Calculated properties

Within PET-OMat-S (machine-learned potential), ordered Ge₀.₅Si₀.₅O₂ [P2₁, No. 4] (uniaxial [100] strain of +1%) is found to have an energy relative to the unstrained cell of 0.252 meV/atom and a uniaxial stress, positive in tension of 0.534 GPa.
ZrPd₅ [F-43m, No. 216] was studied in EAM (force field), where its shear modulus (Hill average) equals 46.81 GPa, its Young's modulus (Hill average) equals 129.5 GPa, its elastic constant C11 equals 231.3 GPa, its elastic constant C12 equals 161.4 GPa and its elastic constant C44 equals 56.91 GPa.
Ti3Se2O4 [C2] was studied in PBE0, where its theoretical band gap equals 3.07 eV.
In2Ga3As5 [Imm2] (-2.4% biaxial strain in the (001) plane) was studied in r2SCAN, where its lattice constant a equals 4.027 Å, its lattice constant b equals 20.14 Å, its lattice constant c equals 5.988 Å, its density equals 5.564 g/cm³, its mean distance to the nearest neighbour equals 2.471 Å and its shortest distance from Ga to its first shell of neighbours equals 2.435 Å.
CuPd₂AuSn₂ [P-3m1, No. 164] (at 5 GPa) was studied in r2SCAN, where its volume equals 16.5 Å³/atom.
Cu₂NiSn [F-43m, No. 216] was studied in PBEsol, where its density of states within about 0.2 eV of the Fermi level equals 0.395 states/eV per atom and its mean Fermi velocity equals 8.266 10⁵ m/s.
Within GFN1-xTB (tight binding), ordered In₀.₅Ga₀.₅N [P-4m2, No. 115] (ε = +2% along [100], all other strain components zero) is found to have an energy relative to the unstrained cell of 2.626 meV/atom and a uniaxial stress, positive in tension of 2.882 GPa.
TaNbRu6 [P4/mmm] (+1.6% biaxial strain in the (001) plane, other dimensions held) was studied in PBE, where its density of states within about 0.2 eV of the Fermi level equals 1.153 states/eV per atom.
Within RPBE, ScN [P6₃mc, No. 186] (lattice parameters set to InN values) (remark: without LO-TO splitting) is found to have a highest zone-center phonon of 484 cm-1. Experimentally, ScN (Fm-3m) has a highest zone-centre phonon of 340.7 cm⁻¹ (film, spectroscopic ellipsometry).
Within r2SCAN, SnGe3Se4 [Pm] is found to have an electron effective mass of 0.23 m_e.
8H-ZnS [P63mc] (-1% biaxial strain in the (0001) plane) was studied in LDA, where its volume equals 18.7 Å³/atom. In the lab, unstrained ZnS (8-layer polytype, P63mc) shows a volume of 19.71 Å³/atom (diffraction).
L12 LaSn3 [Pm-3m] was studied in PBEsol (remark: doubtful), where its density of states within about 0.2 eV of the Fermi level equals 0.605 states/eV per atom and its mean Fermi velocity equals 5.581 10⁵ m/s.
Within PET-OMat-S (machine-learned potential), WP [P6₃/mmc, No. 194] (relaxed at 2.5 GPa from wurtzite) is found to have a volume of 17.8 Å³/atom. When WP (Pnma) at ambient pressure is measured, the volume is 14.39 Å³/atom (diffraction).
CuSb₂GaTe₅ [P3m1, No. 156] was studied in r²SCAN+D3(BJ), where its density of states within about 0.2 eV of the Fermi level equals 0.241 states/eV per atom.
Within PET-MAD-S 1.6 (machine-learned potential), HfTa₂Nb₃C₆ [Cm, No. 8] (+3% equibiaxial strain in (100)) is found to have a volume of 11.8 Å³/atom.
Hf₂NbCN₂ [P-3m1, No. 164] was studied in PBE, where its formation energy equals -1.29 eV/atom.
H2Sb2ZrO6 [P-3m1] was studied in MACE-MPA-0+D3(BJ) (machine-learned potential), where its lowest optical phonon at the zone centre (negative if imaginary) equals -88.27 cm⁻¹.
CuCd2Zn3O6 [P3m1] was studied in PET-OMat-S (machine-learned potential), where its shear modulus (Hill average) equals 27.72 GPa, its Young's modulus (Hill average) equals 76.73 GPa, its elastic constant C11 equals 144.1 GPa, its elastic constant C12 equals 88.21 GPa, its elastic constant C13 equals 90.13 GPa and its elastic constant C33 equals 171.2 GPa.
ordered Ba₀.₅Sr₀.₅HfO₃ [P4/mmm, No. 123] (P4/mmm ordered phase, 67% dissimilar pairs) was studied in MACE-MPA-0 (machine-learned potential), where its energy relative to the Fm-3m order equals -1.440 meV/atom.
1T-HfSe2 [P-3m1] was studied in PBE+D3(BJ), where its volume equals 24.2 Å³/atom.
TaMnB₂ [Amm2, No. 38] was studied in r2SCAN, where its density of states within about 0.2 eV of the Fermi level equals 0.256 states/eV per atom, its mean Fermi velocity equals 4.115 10⁵ m/s, its spin polarisation near the Fermi level equals 15.88 % and its largest spin moment on one atom equals 2.390 μB.
Within PBE, ordered PbSn₂S₀.₅Se₂.₅ [Cm, No. 8] (uniaxial [001] strain of -1%) (remark: doubtful: the gap is so narrow that the bands may be inverted) is found to have an electron effective mass of 0.15 m_e.
LaSb₂FeO₆ [R3, No. 146] was studied in PET-OMat-S (machine-learned potential) (remark: doubtful: it relaxed to a cell whose proportions differ from the given one's by over 8%; without LO-TO splitting), where its highest zone-center phonon equals 689 cm-1.
SrHgO₂ [Pnma, No. 62] was studied in r²SCAN+D4 (remark: doubtful: it includes the strain energy of another functional's geometry), where its formation energy equals -1.76 eV/atom.
Within PET-OMat-S (machine-learned potential), zircon-type ScPO4 [I41/amd] (-0.5% biaxial strain in the (001) plane) is found to have a volume of 10.7 Å³/atom. Measurements on unstrained ScPO4 (I41/amd) find a volume of 10.43 Å³/atom (diffraction).
Within PBE, BaMnSb2 [I4/mmm] is found to have a largest spin moment on one atom of 4.181 μB. Measurements on it find an ordered moment of 3.95 μB (for Mn, at 4 K, by neutron diffraction, on a single crystal).
Within HSE06@PBE, ordered Mg₀.₅Zn₀.₅S₀.₅Se₀.₅ [P3m1, No. 156] (at 6 GPa) is found to have a theoretical smallest direct gap of 3.303 eV.
Ge9Si [R3m] (-1.5% biaxial strain in the (10-10) plane) was studied in Tersoff (force field), where its energy relative to the unstrained cell equals 5.754 meV/atom and its mean in-plane stress, positive in tension equals -2.815 GPa.
NbPtSSe3 [P3m1] (on the lattice of VPtSSe3) was studied in RPBE, where its density of states within about 0.2 eV of the Fermi level equals 0.523 states/eV per atom.
Within HSE06@PBE, Mg2SSe [P4/mmm] (-0.75% uniaxial strain along [110]) is found to have a theoretical smallest direct gap of 3.269 eV.
Within PBEsol, ordered Al₁.₅In₀.₅O₃ [R3, No. 146] is found to have a theoretical smallest direct gap of 3.506 eV.
Within rev-vdW-DF2, GaSe [P63/mmc] (+2% biaxial strain in the (11-20) plane) is found to have a volume of 22.2 Å³/atom. In experiments on unstrained GaSe (P-6m2), the volume is 24.14 Å³/atom (diffraction).